First-principles data

MgMoO₄ in I4₁/amd by HSEsol => computed E_gap 5.1 eV; vs experimental value: MgMoO4 (C2/m): optical gap 4.97 eV (the energy at which the edge's Urbach tails converge, from 100 to 500 K, by optical absorption, on a single crystal)
rhombohedral LaAlO₃ in R3̄c, ε_[0001] = +1.6%, uniaxial by hybrid DFT (HSE06) => computed E_gap 5.3 eV; vs experimental value: unstrained LaAlO3 (perovskite, R-3c): band gap 5.6 eV
TaNi₅ in P6̄2m, ε_[0001] = -1.5%, uniaxial by DFT (r2SCAN) => lowest optical-branch frequency at the BZ center (negative for an imaginary mode) 144.1 cm⁻¹
SrSeO₄ in I4₁/a, -1.5% biaxial strain parallel to (001) by DFT (r2SCAN) => volume 14 Å³/atom; vs experimental value: unstrained SrSeO4 (P21/c): volume 14.52 Å³/atom (diffraction)
LaGaF₆ in R3̄ by DFT (PBEsol) (remark: without LO-TO splitting) => top zone-centre optical mode 604 cm⁻¹
α-ThSi2-type LaSi₂ in I4₁/amd by r²SCAN+rVV10 => enthalpy of formation -0.7 eV atom⁻¹; vs experimental value: formation enthalpy -44.4 kcal/mol, or -0.642 eV/atom (298 K)
Zn2GeO4 in Imma, on the lattice of Zn2ZrO4 by SevenNet-l3i5+D3(BJ) (machine-learned potential) (remark: without LO-TO splitting) => top zone-centre optical mode 573 cm⁻¹; vs experimental value: unstrained Zn2GeO4 (R-3): highest zone-centre phonon 802 cm⁻¹ (micro-Raman)
Ta3Nb3Ir2 in R32 by PBEsol+DMFT => largest paramagnetic-state d-shell local moment at long times 0.026 μB, largest unscreened (instantaneous) d-shell local moment 1.712 μB, quasiparticle mass enhancement factor m*/mb 1.046